Al4InP4Sb (space group R3m, #160), V_Sb^0, 40-site supercell
functional: HSE06
calculated largest E_g near the Fermi energy: 0.293 eV
calculated HOMO-LUMO gap: 0.193 eV
net spin magnetic moment per cell: 1 Bohr magnetons
largest on-site spin moment: 0.186 Bohr magnetons

AgS2 (space group P2/c), neutral S vacancy (site 1 of 2), 24-atom cell
functional: HSE06
calculated largest E_g near the Fermi energy: 1.301 eV
calculated HOMO-LUMO gap: 0.347 eV

CsH2N (space group P1, #1), H_i^0, 52-site supercell
functional: HSE06
calculated largest E_g near the Fermi energy: 2.776 eV
calculated HOMO-LUMO gap: 0.000 eV

ThP2S6 (space group P4_2/m, #84), V_P^0, 36-site supercell
functional: r2SCAN
remark: doubtful
calculated largest E_g near the Fermi energy: 1.176 eV

Ta2Ba4O9 (space group P6_3/m, #176), Zr_Ta, 1 out of 4
functional: HSE06
calculated largest E_g near the Fermi energy: 3.411 eV
calculated HOMO-LUMO gap: 2.057 eV
net spin magnetic moment per cell: 1 Bohr magnetons
largest on-site spin moment: 0.524 Bohr magnetons

ZnCd3Se3Te (space group Pmm2, #25), V_Zn^0, 32-site supercell
functional: r²SCAN+rVV10
calculated largest E_g near the Fermi energy: 1.067 eV
calculated HOMO-LUMO gap: 0.000 eV

Mo2Zn3O9 (space group P2_1/m, #11), Ge_Mo (site 2 of 2), 1 out of 4
functional: HSE06
calculated largest E_g near the Fermi energy: 3.083 eV
calculated HOMO-LUMO gap: 0.539 eV
net spin magnetic moment per cell: 2 Bohr magnetons
largest on-site spin moment: 0.707 Bohr magnetons

Ga4AlAs2Sb3 (space group Cm), Sn substituting for Sb (site 3 of 3), 1 in 9
functional: HSE06
calculated largest E_g near the Fermi energy: 0.587 eV
calculated HOMO-LUMO gap: 0.000 eV

GaCuPdO4 (space group Imma, #74), Sn_Pd, 1 out of 4
functional: CAM-B3LYP
calculated largest E_g near the Fermi energy: 3.895 eV
calculated HOMO-LUMO gap: 3.895 eV

Ba6Ni5O15 (space group R32), Fe substituting for Ni (site 3 of 3), 1 in 5
functional: sX-LDA
remark: doubtful
calculated largest E_g near the Fermi energy: 2.449 eV
calculated HOMO-LUMO gap: 0.453 eV
net spin magnetic moment per cell: 4 Bohr magnetons
largest on-site spin moment: 4.114 Bohr magnetons

FeMgLiO3 (space group C2, #5), Mn_Fe, 1 out of 8
functional: PBEsol
remark: doubtful
calculated largest E_g near the Fermi energy: 0.230 eV

GeBi2S2Te2 (space group R3m, #160), Pb_Bi (site 1 of 2), 1 out of 8
functional: r²SCAN+rVV10
calculated largest E_g near the Fermi energy: 0.780 eV
calculated HOMO-LUMO gap: 0.000 eV

CuZn2AlS4 (space group I-42m)
functional: HSE06
calculated largest E_g near the Fermi energy: 3.087 eV
calculated HOMO-LUMO gap: 3.087 eV

SnHgSe2 (space group R3m)
functional: HSE06+D3(BJ)
calculated largest E_g near the Fermi energy: 0.714 eV
calculated HOMO-LUMO gap: 0.714 eV

tetragonal SrTiO3 (space group I4/mcm), Se substituting for O (4-fold site), 1 in 24
functional: B3LYP
calculated largest E_g near the Fermi energy: 3.215 eV
calculated HOMO-LUMO gap: 3.215 eV
experiment: SrTiO3 (perovskite, I4/mcm): band gap 3.25 eV (single crystal, 8 K, time-gated photoluminescence)

Pb3SSeTe (space group Imm2, #44)
functional: r²SCAN+rVV10
calculated largest E_g near the Fermi energy: 0.584 eV
calculated HOMO-LUMO gap: 0.584 eV

AgPd2S3 (space group P-3m1, #164)
functional: HSE06
calculated largest E_g near the Fermi energy: 0.543 eV
calculated HOMO-LUMO gap: 0.543 eV

Zn2Cl3Br (space group Pmm2), Sb substituting for Zn (next to 2 Br and 2 Cl), 1 in 8
functional: HSE06+D3(BJ)
calculated largest E_g near the Fermi energy: 2.014 eV
calculated HOMO-LUMO gap: 2.014 eV
net spin magnetic moment per cell: 1 Bohr magnetons
largest on-site spin moment: 0.416 Bohr magnetons

CoSr3C3N3 (space group P6_3/m, #176), Ir_Co, 1 out of 4
functional: HSE06
calculated largest E_g near the Fermi energy: 1.695 eV
calculated HOMO-LUMO gap: 1.695 eV

minium (Pb3O4)
functional: DD-r²SCANH
calculated largest E_g near the Fermi energy: 2.656 eV
calculated HOMO-LUMO gap: 2.656 eV
experiment: band gap 2.25 eV (red lead)

Cd5S3Se2 (space group C2, #5)
functional: M11
calculated largest E_g near the Fermi energy: 6.242 eV
calculated HOMO-LUMO gap: 6.242 eV

MoWS2Te2, sheet
functional: HSE06
calculated largest E_g near the Fermi energy: 1.648 eV
calculated HOMO-LUMO gap: 1.648 eV

AgGaPtO4 (space group Imma), Mn substituting for Ag, 1 in 4
functional: HSE06
calculated largest E_g near the Fermi energy: 1.196 eV
calculated HOMO-LUMO gap: 0.229 eV
net spin magnetic moment per cell: 4 Bohr magnetons
largest on-site spin moment: 4.537 Bohr magnetons

chalcopyrite CuBS2, As_Cu, 1 out of 10
functional: HSE06
calculated largest E_g near the Fermi energy: 1.637 eV
calculated HOMO-LUMO gap: 1.637 eV
experiment: undoped CuBS2 (I-42d): band gap 3.61 eV (powder, UV-Vis diffuse reflectance)